compound; symmetry; system; method; cell volume per atom [Å3/atom]; observed
HgCu2SiSe4; I-42m, #121; -; PBEsol+D3; 22.1; -
Rb2AsOF5; I4mm; -1% biaxial strain in the (110) plane; vdW-DF2; 18.1; -
L12 Rh3Nb; -; (111) plane strained biaxially by -2%; DFT-r2SCAN; 14.0; unstrained Rh3Nb (Pm-3m): volume 14.43 Å³/atom (diffraction)
SnNiRhHf; F-43m, #216; -; SevenNet-0 (machine-learned potential); 16.5; -